Simulation summary

tetragonal LuHf2TaO8 (lutetium hafnium tantalum oxide) in I-4, No. 82 / r2SCAN / cell volume per atom 11.3 Å³/atom
tetragonal CoSbO4 in I-4m2, No. 119 / PBE / density of electronic states g(E) within roughly 0.2 eV on either side of the Fermi level 0.368 states/eV per atom / DOS spin polarization near E_F -52.15 %
cubic MgZnAl4S8 (magnesium zinc aluminum sulfide) in F-43m, No. 216 / MACE-MPA-0 (machine-learned potential) (remark: without LO-TO splitting) / highest-frequency Γ mode without LO–TO splitting 412 cm^-1
cubic Li-Cd-Pb compound Li2CdPb in Fm-3m, No. 225 / r2SCAN / cell volume per atom 19.6 Å³/atom [expt.: volume 18.71 Å³/atom (diffraction)]
Zr2TiN3 in P2/m / LDA / density of electronic states g(E) within roughly 0.4 eV on either side of the Fermi level 0.378 states/eV per atom
rhombohedral W-Mo-Co compound W3Mo3Co7 in R3m, No. 160 / PET-OMat-S (machine-learned potential) / elastic stiffness coefficient c44 94.75 GPa / Poisson's ratio ν_H in the Hill approximation 0.285 / longitudinal sound velocity v_l (polycrystalline) 5.600 km s⁻¹ / shear sound speed (polycrystalline) 3.071 km s⁻¹ / Debye temperature derived from elastic moduli 436.4 K
hexagonal ZrReB4 (zirconium rhenium boride) in P-6m2, No. 187 / SevenNet-l3i5 (machine-learned potential) (remark: without LO-TO splitting) / highest-frequency Γ mode without LO–TO splitting 964 cm^-1
monoclinic FeCoMn2B4 (iron cobalt manganese boride) in Pm, No. 6 / PBE / net magnetization 0.59 μB per atom
hexagonal MnRuAs (manganese ruthenium arsenide) in P-62m, No. 189, -3% biaxial (0001) strain at constant perpendicular cell length / PBE / density of electronic states g(E) within roughly 0.2 eV on either side of the Fermi level 0.548 states/eV per atom / DOS spin polarization near E_F -6.34 % / maximum local spin moment 3.422 μB / avg. in-plane stress (+ = tension) -13.90 GPa
rhombohedral MgSnN2 (magnesium tin nitride) in R3m, No. 160 / PBE (remark: without LO-TO splitting) / highest-frequency Γ mode without LO–TO splitting 643 cm^-1
tetragonal Y2CuO4 (yttrium copper oxide) in I4/mmm, No. 139, at the lattice parameters of Gd2CuO4 / revTPSS (remark: doubtful) / density of electronic states g(E) within roughly 0.2 eV on either side of the Fermi level 0.098 states/eV per atom
cubic ZrO2 in Fm-3m / PBEsol / m_e* 0.76 m0
rhombohedral Pb2SnCd2Te5 (lead tin cadmium telluride) in R3m, No. 160 / LDA / cell volume per atom 29.5 Å³/atom
HfZrSnSe6 (hafnium zirconium tin selenide), 2D form, under an in-plane biaxial strain of +3% / MACE-MPA-0 (machine-learned potential) / strain energy 15.94 meV per atom / average in-plane stress σ_2D (+ tensile, − compressive) 1.839 N/m
B1 CeS / MACE-MPA-0 (machine-learned potential) / cell volume per atom 23.1 Å³/atom [expt.: volume 24.11 Å³/atom (diffraction)]
Cu3Au-type La3In, biaxially strained by +1% in the (110) plane / r2SCAN / cell volume per atom 33.1 Å³/atom [expt.: unstrained La3In (Pm-3m): volume 32.88 Å³/atom (diffraction)]